rhombohedral Sc4Te3 [R-3m]
functional: PET-OMat-S (machine-learned potential)
elastic tensor component C44: 40.46 GPa
polycrystalline Poisson's ratio ν (Hill average): 0.304
speed of sound (longitudinal, polycrystalline): 4.279 km s⁻¹
transverse acoustic velocity v_T in polycrystalline form: 2.272 km s⁻¹
Debye temperature (elastic): 254.8 K

Bi2ScAlO6 [P4/mmm]
functional: DFT (PBE)
average electron effective mass: 0.17 m0

tetragonal YNi2Si2 [I4/mmm]
functional: DFT (PBEsol)
cell parameter a: 3.926 angstrom
c: 9.443 angstrom
density: 5.989 g/cm3
nearest-neighbor distance averaged over all atoms: 2.428 angstrom
min. Y–1NN distance: 3.026 angstrom
longest Y bond length in the first coordination shell: 3.070 angstrom
experimental value: a = 3.963, c = 9.544 Å (powder X-ray diffraction)

tetragonal HfSiO4 [P-421m]
functional: r2SCANh
calculated minimum direct band gap: 4.602 eV

tetragonal Cu5FBr4 [I4/mmm], at 6 GPa
functional: r2SCAN meta-GGA
cell parameter a: 8.293 angstrom
density: 6.342 g/cm3
nearest-neighbor distance averaged over all atoms: 2.306 angstrom
longest Br bond length in the first coordination shell: 2.608 angstrom
volumetric change: -8.962 %

monoclinic SnC2O6 [C2], +2.25% shear strain between [001] and [010]
functional: HSE06@PBE
calculated minimum direct band gap: 5.194 eV

γ-AlH3, -1.5% biaxial strain in the (010) plane
functional: DFT (PBEsol)
longest Al bond length in the first coordination shell: 1.773 angstrom
strain perpendicular to the (010) plane: 0.809 %

Lu4AsPSe3 [P-6m2], on the lattice of Y4AsPSe3
functional: HSEsol
calculated band gap E_g: 0.00 eV

NiAs-type PtSn [P63/mmc], -3% uniaxial strain along [11-20]
functional: MACE-MPA-0 (machine-learned potential)
V/N: 20.8 A^3/atom
experimental value: unstrained PtSn (P63/mmc): volume = 19.81 Å³/atom (diffraction)

AlVO4 [I41/a]
functional: GW (G0W0 from PBEsol)
calculated minimum direct band gap: 3.716 eV

monoclinic ordered W0.5Mo0.5O3 [P21/m], -3% uniaxial strain along [001], other dimensions held
functional: rev-vdW-DF2
nearest-neighbor distance averaged over all atoms: 1.787 angstrom
min. Mo–1NN distance: 1.684 angstrom
longest Mo bond length in the first coordination shell: 2.102 angstrom

trigonal WVSeTe3 [P3m1], on the lattice of WMoSeTe3
functional: rev-vdW-DF2
remark: doubtful
mean density of states in a window of roughly ±0.2 eV centred on E_F: 0.331 states/eV per atom
spin polarization ratio near the Fermi energy: -38.46 %

trigonal SnPtSe4 [P3m1]
functional: PBE+D3(BJ)
mean density of states in a window of roughly ±0.2 eV centred on E_F: 0.178 states/eV per atom

monoclinic Y3AlO6 [Cm], -1.2% biaxial strain in the (001) plane
functional: DFT (PBEsol)
average electron effective mass: 0.45 m0

β-Co
functional: DFT (PBEsol)
Debye temperature (elastic): 539.2 K
experimental value: Debye temperature = 410 K (cubic)

orthorhombic TiSiCSn [Pmm2]
functional: PET-OMat-S (machine-learned potential)
E_form: 0.42 eV/atom

In3Ga2P3As2 [Imm2], -1.5% biaxial strain in the (010) plane
functional: DFT-LDA
calculated minimum direct band gap: 0.397 eV

orthorhombic WTi2VO8 [Pmmm], -1% uniaxial strain along [100]
functional: DFT (PBE)
calculated band gap E_g: 0.00 eV

rhombohedral ordered In0.5Al0.5ScO3 [R3], +0.5% biaxial strain in the (0001) plane
functional: DFT-LDA
E_strained − E_unstrained: 0.723 meV atom⁻¹
mean in-plane stress (negative in compression): 2.028 GPa

rhombohedral Bi
functional: WC
remark: doubtful: the average over energy may be far from the value at the Fermi level itself, and can even change the other way
mean density of states in a window of roughly ±0.2 eV centred on E_F: 0.080 states/eV per atom

Sr2TiNbO6 [P4/mmm], +2.4% uniaxial strain along [110], other dimensions held
functional: LAK
calculated band gap E_g: 0.00 eV

HgSe [P63mc]
functional: DFT (PBEsol)
V/N: 29.0 A^3/atom
experimental value: HgSe (F-43m): volume = 28.15 Å³/atom (diffraction)

K2CuBiBr6 [Fm-3m]
functional: DFT (PBE)
average electron effective mass: 0.28 m0

orthorhombic Ti2TaNi2PdGe3 [Amm2]
functional: WC
remark: doubtful: the average over energy may be far from the value at the Fermi level itself, and can even change the other way
mean density of states in a window of roughly ±0.2 eV centred on E_F: 0.529 states/eV per atom

tetragonal La2TiGaO6 [P4/mmm]
functional: r2SCAN meta-GGA
calculated band gap E_g: 0.00 eV

rhombohedral ScGaO3 [R3c], -1% biaxial strain in the (0001) plane
functional: DFT (PBE)
calculated minimum direct band gap: 3.659 eV

tetragonal HgInGaTe4 [I-4], +1.5% biaxial strain in the (001) plane
functional: r2SCAN meta-GGA
hole effective mass m_h* harmonically averaged over directions: 0.220 m0
E_strained − E_unstrained: 1.386 meV atom⁻¹
mean in-plane stress (negative in compression): 0.415 GPa

L10 NiPt
functional: EAM (force field)
V/N: 12.6 A^3/atom

Na2AgBiSb2 [P-4m2]
functional: PET-MAD-S 1.6 (machine-learned potential)
remark: doubtful: it relaxed to a cell whose proportions differ from the given one's by over 8%
elastic tensor component C44: 6.27 GPa
polycrystalline Poisson's ratio ν (Hill average): 0.415
speed of sound (longitudinal, polycrystalline): 2.280 km s⁻¹
transverse acoustic velocity v_T in polycrystalline form: 0.871 km s⁻¹
Debye temperature (elastic): 95.10 K

monoclinic YScBN3 [C2/m]
functional: PET-MAD-S 1.6 (machine-learned potential)
remark: without LO-TO splitting
highest optical phonon frequency at Γ: 1210 cm-1

ScF3 [Pm-3m]
functional: HSE06 hybrid DFT
calculated band gap E_g: 8.70 eV

tetragonal NiCu4Zn5 [P4/mmm], -0.8% biaxial strain in the (001) plane
functional: DFT (PBE)
mean density of states in a window of roughly ±0.2 eV centred on E_F: 0.333 states/eV per atom
mean in-plane stress (negative in compression): -0.143 GPa